DFT results

crystal & space group & case & functional & remark & result & lab value \\
\hline
NiAs-type magnesium telluride & P6$_3$/mmc, hexagonal & +3% equibiaxial strain in (11$\bar{2}$0), other strain components zero & AM05 & - & lowest Γ-point phonon frequency excluding acoustic modes (imaginary reported as negative) 82.01 cm^-1; ⟨ε$_∞$⟩ 9.107; n$_{avg}$ (long-wavelength limit, mean over directions) 3.018 & - \\
LaIr$_3$Cu$_2$ & P6/mmm, hexagonal & - & DFT-LDA & doubtful: it includes the strain energy of another functional's geometry & E$_f$ -0.28 eV per atom & - \\
C15 NdIr$_2$ & - & - & LDA+U & - & computed E$_{gap}$ 0.00 eV & - \\
K2NaN9 & C2/m & - & HSE & - & hole effective mass m$_h$* harmonically averaged over directions 2.279 m₀ & - \\
Mg2Ta2O7 & Fd-3m & - & GGA-PBEsol & - & bulk modulus K 144 GPa & - \\
ordered Sn$_{0.2}$Si$_{0.4}$Ge$_{0.4}$ & Cm, monoclinic & under 0.5 GPa & PET-OMAD-S (machine-learned potential) & - & lowest Γ-point phonon frequency excluding acoustic modes (imaginary reported as negative) 48.99 cm^-1 & - \\
LaAgZn$_2$ & R$\bar{3}$m, rhombohedral & - & GGA-PBEsol & - & elastic Debye temperature θ$_D$ 200.6 K & - \\
Ba$_2$La$_4$S$_7$O & R3m, rhombohedral & - & r2SCAN+D4 & - & hole effective mass m$_h$* harmonically averaged over directions 1.544 m₀ & - \\
HfTi3O8 & C222 & - & WC & - & computed E$_{gap}$ 2.22 eV & - \\
hexagonal boron nitride & - & [0001], [1$\bar{1}$00] shear strain component = +3% & GFN1-xTB (tight binding) & - & computed smallest valence-to-conduction band gap at the same k-point 3.969 eV & BN (hexagonal (h-BN), P63/mmc): smallest direct gap = 6.45 eV (film, doped, 300 K, photocurrent excitation spectroscopy) \\
Y$_6$SnGeC$_2$ & Fm$\bar{3}$m, cubic & - & r²SCAN & - & lowest Γ-point phonon frequency excluding acoustic modes (imaginary reported as negative) 45.42 cm^-1 & - \\
MoCo4Al3 & P4/mmm & - & SevenNet-0 (machine-learned potential) & - & lowest Γ-point phonon frequency excluding acoustic modes (imaginary reported as negative) 64.35 cm^-1 & - \\
Ca$_2$SnS$_3$ & Immm, orthorhombic & - & GGA-PBEsol & - & ⟨ε$_∞$⟩ 9.094; n$_{avg}$ (long-wavelength limit, mean over directions) 3.016 & - \\
NaBrF$_2$ & P6$_3$/mmc, hexagonal & - & DFT-LDA & without LO-TO splitting & maximum zone-center phonon frequency (no LO-TO splitting) 539 cm^-1 & - \\
CaAgAs & F$\bar{4}$3m, cubic & in the unit cell of CaAgSb & r²SCAN & - & average distance from each atom to its closest neighbor 2.944 angstrom; mean distance between the arsenic site and the 4 closest atoms 2.944 angstrom & - \\
YPt2Al & P63/mmc & - & PET-OMat-S (machine-learned potential) & without LO-TO splitting & maximum zone-center phonon frequency (no LO-TO splitting) 292 cm^-1 & - \\
Mg2Y2LuIn & P-3m1 & -0.75% biaxial strain in the (0001) plane & PET-OMAD-S (machine-learned potential) & without LO-TO splitting & maximum zone-center phonon frequency (no LO-TO splitting) 228 cm^-1 & - \\
BaSrZrPdO$_6$ & F$\bar{4}$3m, cubic & - & r2SCAN+D3(BJ) & - & cell volume per atom 13.3 A^3/atom & - \\
Ca2Ga4Se5S3 & P1 & - & PET-MAD-S 1.6 (machine-learned potential) & - & bulk modulus K 38 GPa & - \\
SrLaIr & P3m1, trigonal & - & r²SCAN & - & unit-cell edge length a 4.247 angstrom; lattice parameter c 6.974 angstrom; D$_{calc}$ 6.383 g/cm^3; average distance from each atom to its closest neighbor 2.877 angstrom & - \\
AgCuAl & P$\bar{3}$m1, trigonal & - & HSE12 & - & computed E$_{gap}$ 0.00 eV & - \\
titanium diboride & I4$_1$/amd, tetragonal & - & GGA-PBEsol & - & E$_f$ -1.11 eV per atom & TiB2 (P6/mmm): formation enthalpy = -77.4 kcal/mol, or -1.12 eV/atom (298 K, oxygen bomb calorimetry) \\
HfZrSnSe$_6$ & P312, trigonal & -0.5% isotropic strain within the (0001) plane & r2SCAN+D3(BJ) & without LO-TO splitting & maximum zone-center phonon frequency (no LO-TO splitting) 244 cm^-1 & - \\
Au$_4$Al$_3$ & I4/mmm, tetragonal & - & r²SCAN & - & unit-cell edge length a 3.475 angstrom; lattice parameter c 19.10 angstrom; D$_{calc}$ 12.51 g/cm^3; average distance from each atom to its closest neighbor 2.626 angstrom; min. Al–1NN distance 2.589 angstrom; longest Al–neighbour distance in the first coordination sphere 2.996 angstrom & - \\
Pb4Se3S & Pm-3m & - & GGA-PBEsol & - & cell volume per atom 27.8 A^3/atom & - \\
Hf2Rh & P-3m1 & - & HSE & - & density of states within about 0.2 eV of the Fermi energy 1.032 states/eV per atom & - \\
KCu$_3$Se$_2$ & P$\bar{3}$m1, trigonal & - & GGA-PBEsol & - & static dielectric constant κ 8.6 & - \\
PtNiSe4 & C2/m & - & HISS+SOC & - & computed E$_{gap}$ 0.00 eV & - \\
HfCu3S4 & P-43m & on the lattice of HfAg3S4 & HISS & without LO-TO splitting & maximum zone-center phonon frequency (no LO-TO splitting) 407 cm^-1 & - \\
hexagonal Pd$_2$Ge & - & +3% equibiaxial strain in (0001), other strain components zero & GGA-PBEsol & - & density of states within about 0.2 eV of the Fermi energy 0.259 states/eV per atom; strain energy E$_s$ 30.44 meV atom⁻¹; mean in-plane stress (negative in compression) 10.10 GPa & - \\
Mg3Pt2ZnGa3 & P-62m & - & GAM & - & E$_f$ -0.41 eV per atom & - \\
A15 Nb$_3$Rh & - & +1% strain applied along the [110] axis & r2SCAN+SOC & - & density of states within about 0.2 eV of the Fermi energy 0.659 states/eV per atom; strain energy E$_s$ 1.161 meV atom⁻¹; uniaxial stress (tension positive) 2.144 GPa & - \\